First-principles data

compound, symmetry, system, experiment, method, remark, result
C15 SrPt₂, -, (111) surface plane, -, r2SCAN+rVV10, -, vacuum work function 2.79 eV
Sc₂Ag₃ intermetallic, "I4/mmm, #139", -, -, DFT (r2SCAN), -, bulk modulus B0 94 GPa
smithsonite (ZnCO₃), "R3̄c, #167", -, "thermal conductivity = 3.31 W/(m K) (polycrystal, 99% dense, 308 K, measured on a machined disk)", Boltzmann equation in r2SCAN, -, "relative coherence contribution to the lattice thermal conductivity at 300 K (BTE, r2SCAN) 6.62 %; lattice thermal conductivity anisotropy κ_max/κ_min at 300 K (r2SCAN) 1.06; κ_lat along the lowest-conductivity axis (T = 300 K, r²SCAN) 5.16 W/mK; mean relative phonon linewidth at 300 K (r2SCAN) 2.3 %; average κL at 300 K (BTE, r2SCAN) 5.27 W/mK"
silver magnesium indium telluride (AgMg₂InTe₄), "I4̄2m, #121", temperature: 300, -, Boltzmann equation in the hybrid HSE06, -, "average lattice thermal conductivity at 300 K from the Boltzmann transport equation (HSE06) 3.26 W/mK; min. principal κL (300 K, BTE, HSE06) 3.22 W/mK; ratio of maximum to minimum directional lattice thermal conductivity at 300 K from the Boltzmann transport equation with HSE06 1.02; mean frequency-normalised phonon linewidth at 300 K from HSE06 Boltzmann transport 1.46 %"
Nd₃PS₂, "Immm, #71", -, -, DFT (r2SCAN), -, volumetric mass density 5.96 g/cm³; energy relative to competing phases -4 meV atom⁻¹; electronic density of states at the Fermi level N(EF) 0.36 per eV per atom
NbV3O10, P-4m2, -, -, r2SCAN+rVV10, -, net spin moment 0.00 μB per atom
BaSi₄O₉, "P321, #150", "wavelength: 193, thickness: 2000, diameter: 50, bias: 3, gap: HSE06, bands: semilocal, hole mobility: 1.3", -, "HSE06, with r2SCAN's spin-orbit correction", with an input set by hand, calculated photodiode band gap 6.48 eV
orthorhombic CaTiO₃, "Pnma, #62", -, density = 3.98 g/cm³ (298 K), DFT (r2SCAN), -, volumetric mass density 4.06 g/cm³; energy relative to competing phases -32 meV atom⁻¹; cohesive energy (E_coh) 6.50 eV/atom
silver gallium oxide (AgGaO₂), "Pna2₁, #33", -, "band gap = 2.18 eV (β, cristobalite structure)", hybrid DFT (HSE06), -, calculated E_gap 1.86 eV
ScNi₅ intermetallic, "F4̄3m, #216", -, -, DFT (r2SCAN), -, volumetric mass density 7.69 g/cm³; energy relative to competing phases 41 meV atom⁻¹; cohesive energy (E_coh) 4.78 eV/atom; electronic density of states at the Fermi level N(EF) 1.06 per eV per atom
lithium chromium vanadium oxide (LiCrVO₄), "Imma, #74", -, -, r2SCAN+U, -, bulk modulus B0 132 GPa
Y₂MnO₄(AsO₄), "I4̄m2, #119", -, -, Boltzmann equation in r2SCAN, -, r2SCAN coherence fraction κC/(κP + κC) at 300 K 3.63 %; mean relative phonon linewidth at 300 K (r2SCAN) 1.5 %
scandium zinc antimonide (Sc₅Zn₂Sb), "Cmcm, #63", -, -, DFT (r2SCAN), the magnetic order is undecided, maximum local magnetic moment 0.24 μB; spontaneous magnetization 0.10 T; Fermi-level spin polarization magnitude 18 %; energy by which FM order is favored over the best competing order 3 meV per magnetic atom
niobium selenide (Nb₂Se₃), "P2₁/m, #11", -, -, DFT (r2SCAN), -, net spin moment 0.00 μB per atom
Y₆CoBi₂ intermetallic, "Imm2, #44", -, -, r2SCAN+rVV10, -, avg. imaginary dielectric constant from band-to-band transitions (800–2500 nm) 24.6; average C_abs/V of a small sphere in water (λ = 700–1350 nm) 5.5 μm² per μm³; average C_abs/V of a small sphere in water (λ = 400–700 nm) 15.1 μm² per μm³
NdHBr₂, "P6₃/mmc, #194", -, -, r2SCAN+rVV10, -, volumetric mass density 5.28 g/cm³; energy relative to competing phases -57 meV atom⁻¹
BeCdPb2As4, I-42m, -, -, r2SCAN+rVV10, -, heat of formation -0.06 eV/atom
NaLa4S5, I4/m, -, -, r2SCAN+U, -, heat of formation -2.31 eV/atom
Er₂CTe, "P6₃/mmc, #194", -, -, r2SCAN+rVV10, -, volume 21.3 Å3/atom
lanthanum rhenium oxide (La₂ReO₅), "I4/m, #87", -, -, Boltzmann equation in r2SCAN, -, "relative coherence contribution to the lattice thermal conductivity at 300 K (BTE, r2SCAN) 6.56 %; max/min LTC anisotropy at 300 K (DFT-r2SCAN + BTE) 1.03; lowest principal lattice thermal conductivity at 300 K from the phonon Boltzmann equation with r2SCAN force constants 6.05 W/mK; mean relative phonon linewidth at 300 K (r2SCAN) 2.7 %; average κL at 300 K (BTE, r2SCAN) 6.12 W/mK"
V₂SiO₄, "Fd3̄m, #227", -, -, Boltzmann equation in r2SCAN+U, -, "relative contribution of phonon coherences to the lattice thermal conductivity at 300 K (BTE, r2SCAN+U) 1.46 %; average frequency-normalised phonon broadening at 300 K at the r2SCAN+U level 0.6 %"
InSiTe3, P-31m, -, -, hybrid DFT (HSE06), -, calculated direct band gap 1.26 eV
Y2Co5B4, Fmmm, -, -, DFT (r2SCAN), -, volumetric mass density 6.96 g/cm³; energy relative to competing phases 24 meV atom⁻¹; cohesive energy (E_coh) 5.60 eV/atom; electronic density of states at the Fermi level N(EF) 0.29 per eV per atom
antiperovskite Li₃OBr, -, temperature: 300, -, hybrid DFT (HSE06), -, "lattice thermal conductivity (LTC) along the highest-LTC direction, HSE06-BTE, 300 K 5.17 W/mK; average lattice thermal conductivity without isotope scattering at 300 K from the Boltzmann transport equation using HSE06 5.28 W/mK; relative contribution of four-phonon processes to the scattering of heat-carrying modes at 300 K, from the Boltzmann transport equation with HSE06 15.4 %; HSE06 BTE mean free path Λ50 at 50% thermal conductivity accumulation at 300 K 22.0 nm; κL along a at 300 K (HSE06, BTE) 5.17 W/mK; lattice contribution to the thermal conductivity along b at 300 K (Boltzmann transport, HSE06 hybrid functional) 5.17 W/mK"